RbYCr2O6 [P4/mmm] by PBEsol => density of states at the Fermi level 0.367 states/eV per atom, spin polarisation near the Fermi level 100 %, largest spin moment on one atom 1.938 μB
VMoSe3S [P3m1], at 2 GPa by PBE+D3(BJ) => density of states at the Fermi level 0.265 states/eV per atom, spin polarisation near the Fermi level -24.73 %, largest spin moment on one atom 0.707 μB
Pb<sub>2</sub>TaSnO<sub>6</sub> [Fm-3m] by LDA => density of states at the Fermi level 0.323 states/eV per atom
ordered NiGe<sub>0.5</sub>Si<sub>0.5</sub> [Pmc2<sub>1</sub>], -3.6% uniaxial strain along [100] by r²SCAN => density of states at the Fermi level 0.299 states/eV per atom
TaNbC2 [P-6m2] by PBEsol (remark: doubtful) => density of states at the Fermi level 0.491 states/eV per atom, mean Fermi velocity 5.610 10⁵ m/s
CuZnAlAs2 [Pmmm] by r²SCAN => density of states at the Fermi level 0.437 states/eV per atom
AuAg<sub>2</sub>In [P3m1], +1.2% biaxial strain in the (11-20) plane by PBE (remark: doubtful) => density of states at the Fermi level 0.270 states/eV per atom, mean Fermi velocity 9.713 10⁵ m/s, energy relative to the unstrained cell 0.399 meV/atom
L12 PtNi<sub>3</sub> by PBEsol => density of states at the Fermi level 1.720 states/eV per atom, mean Fermi velocity 2.256 10⁵ m/s, spin polarisation near the Fermi level -67.60 %, largest spin moment on one atom 0.724 μB
CdCu<sub>3</sub>O<sub>4</sub> [Pm] by PBEsol => density of states at the Fermi level 0.623 states/eV per atom
MnWCoNi [Fmmm], -1.5% biaxial strain in the (001) plane by vdW-DF-cx => density of states at the Fermi level 1.344 states/eV per atom
1T-tungsten(IV) telluride [P-3m1] by LDA => density of states at the Fermi level 0.345 states/eV per atom, mean Fermi velocity 3.451 10⁵ m/s
ordered Ta<sub>0.5</sub>Nb<sub>0.5</sub>P [P-6m2], at 3 GPa by PBE => density of states at the Fermi level 0.639 states/eV per atom, mean Fermi velocity 3.312 10⁵ m/s
Bi<sub>2</sub>RuFeO<sub>6</sub> [R3] by TPSS => density of states at the Fermi level 0.486 states/eV per atom, spin polarisation near the Fermi level 66.21 %, largest spin moment on one atom 3.736 μB
AgHg<sub>2</sub>N [P4/mmm] by PBE => density of states at the Fermi level 0.404 states/eV per atom, mean Fermi velocity 5.949 10⁵ m/s
awaruite (Ni<sub>3</sub>Fe), -1.5% biaxial strain in the (001) plane by PBE => density of states at the Fermi level 0.792 states/eV per atom, mean Fermi velocity 3.062 10⁵ m/s, spin polarisation near the Fermi level -62.38 %, largest spin moment on one atom 2.883 μB, energy relative to the unstrained cell 4.579 meV/atom, mean in-plane stress, positive in tension -4.323 GPa [expt.: unstrained Ni3Fe (Cu3Au type (L1_2), Pm-3m): ordered moment = 2.97 μB (for Fe, 298 K, neutron diffraction and magnetization)]
Mg<sub>2</sub>BiVN<sub>4</sub> [I-4m2] by SCAN => density of states at the Fermi level 0.274 states/eV per atom, spin polarisation near the Fermi level 62.86 %, largest spin moment on one atom 1.427 μB
InGaAsSb [R3m] by PBE => density of states at the Fermi level 0.097 states/eV per atom
LaAuO<sub>2</sub> [P-6m2] by LDA (VWN) => density of states at the Fermi level 0.299 states/eV per atom, mean Fermi velocity 3.204 10⁵ m/s
Heusler MgNi<sub>2</sub>In [Fm-3m], -1.5% biaxial strain in the (001) plane by PBEsol => density of states at the Fermi level 0.610 states/eV per atom, mean Fermi velocity 5.791 10⁵ m/s
WMn [Cmmm] by PBEsol => density of states at the Fermi level 0.838 states/eV per atom, mean Fermi velocity 4.484 10⁵ m/s, spin polarisation near the Fermi level 38.82 %, largest spin moment on one atom 1.566 μB
CuCoPtNi [Pmmm], +1.5% biaxial strain in the (100) plane by PBE => density of states at the Fermi level 1.248 states/eV per atom, mean Fermi velocity 2.617 10⁵ m/s, spin polarisation near the Fermi level -67.76 %, largest spin moment on one atom 1.799 μB
cubic Laves phase TiCo<sub>2</sub>, -1.5% uniaxial strain along [001] by PBEsol => density of states at the Fermi level 1.448 states/eV per atom, energy relative to the unstrained cell 2.417 meV/atom, uniaxial stress, positive in tension -3.948 GPa
ordered Mo<sub>0.5</sub>W<sub>0.5</sub>Sb [P-3m1], on the lattice of CrWSb2 by r²SCAN => density of states at the Fermi level 1.157 states/eV per atom, mean Fermi velocity 3.065 10⁵ m/s, largest spin moment on one atom 0.001 μB
ordered Mg<sub>0.75</sub>Hg<sub>0.25</sub> [P6<sub>3</sub>/mmc] by PBE (remark: doubtful: the k-mesh, or the interpolation on it, may be too coarse) => density of states at the Fermi level 0.369 states/eV per atom
Ti<sub>2</sub>Fe<sub>4</sub>SnC [P4/mmm], at 10 GPa by r²SCAN => density of states at the Fermi level 0.099 states/eV per atom
AuAg [P-6m2] by PBEsol => density of states at the Fermi level 0.303 states/eV per atom, mean Fermi velocity 12.30 10⁵ m/s
rock-salt yttrium monoselenide [Fm-3m] by r²SCAN => density of states at the Fermi level 0.503 states/eV per atom, mean Fermi velocity 8.445 10⁵ m/s
AuCuPd [P2/m], +1.2% shear strain between [100] and [010] by PBE => density of states at the Fermi level 0.330 states/eV per atom
orthorhombic palladium monosilicide by PBE => density of states at the Fermi level 0.230 states/eV per atom
Ta<sub>2</sub>MoCd [Fm-3m] by LDA (remark: doubtful) => density of states at the Fermi level 0.227 states/eV per atom
trigonal TaV2MoCN3 [#156], (0001) plane strained biaxially by +1.2% by r²SCAN => density of states at the Fermi level 0.263 states/eV per atom, energy relative to the unstrained cell 5.714 meV/atom, mean in-plane stress, positive in tension 7.871 GPa
NiPt [P-6m2] by r²SCAN => density of states at the Fermi level 1.164 states/eV per atom, spin polarisation near the Fermi level -70.46 %, largest spin moment on one atom 0.875 μB [expt.: Ni0.5Pt0.5 (alloy, Fm-3m): ordered moment = 0.28 μB (for Ni, magnetic diffuse neutron scattering)]